## Li$_2$SiSSe$_2$ (space group Imm2)
TPSS results
directional harmonic mean hole mass ⟨1/m$_h$*⟩⁻¹: 0.742 m₀

## MnFe$_2$ (space group Cmcm), +2.4% biaxial strain in the (100) plane
GGA-PBEsol results
V/N: 10.3 A^3/atom

## Sr4Mg4SiGe3 (space group Pm)
GGA-PBEsol results
Voigt–Reuss–Hill shear modulus: 34.26 GPa
modulus of elasticity (Hill average): 81.84 GPa
largest normal-mode wavenumber at the simulation cell's Brillouin-zone center: 264.1 1/cm
ΔH$_{mix}$ relative to SrMgSi (Pnma) and SrMgGe (Pnma): 0.078 meV per atom
Poisson's ratio from the Hill-averaged bulk and shear moduli: 0.195
longitudinal sound speed in the polycrystalline material: 4.850 km/s

## HfTeH2 (space group R-3m)
SCAN+rVV10 results
V/N: 14.4 A^3/atom

## La3Y3Zn3AlGa2 (space group Imm2)
MACE-MPA-0 (machine-learned potential) results
Voigt–Reuss–Hill shear modulus: 27.21 GPa
modulus of elasticity (Hill average): 69.86 GPa
largest normal-mode wavenumber at the simulation cell's Brillouin-zone center: 194.7 1/cm
ΔH$_{mix}$ relative to LaYZnAl (F$\bar{4}$3m) and LaYZnGa (F$\bar{4}$3m): -1.121 meV per atom
Poisson's ratio from the Hill-averaged bulk and shear moduli: 0.284
longitudinal sound speed in the polycrystalline material: 3.942 km/s

## Nb$_4$GeSiN$_2$ (space group P$\bar{6}$m2)
PET-OMAD-S (machine-learned potential) results
formation energy from the elements: -0.83 eV/atom

## WPdCo (space group Cmcm)
GGA-PBEsol results
V/N: 13.2 A^3/atom

## CdAl$_2$S$_4$ (space group I$\bar{4}$), on the lattice of CdAl2Se4
GGA-PBEsol results
remark: without LO-TO splitting
top zone-centre optical mode: 398 1/cm
experimental value: unstrained CdAl2S4 (I-4): highest zone-centre phonon 446.9 cm⁻¹ (single crystal, Raman scattering at room temperature)

## trigonal BaSi$_2$
GGA-PBEsol results
ρ(300 K): 26.9 μΩ-cm

## Pb3SnSe2S2 (space group C2/m)
r2SCAN meta-GGA results
S–neighbour distance averaged over the 6 closest atoms: 2.987 Å
Se–neighbour distance averaged over the 6 closest atoms: 3.053 Å

## ScCuSe$_2$ (space group P$\bar{4}$2$_1$m)
GAM results
calculated energy gap: 0.83 eV

## Nb$_4$C$_3$N (space group P4/mmm), on the lattice of Hf4C3N
r2SCAN meta-GGA results
calculated energy gap: 0.00 eV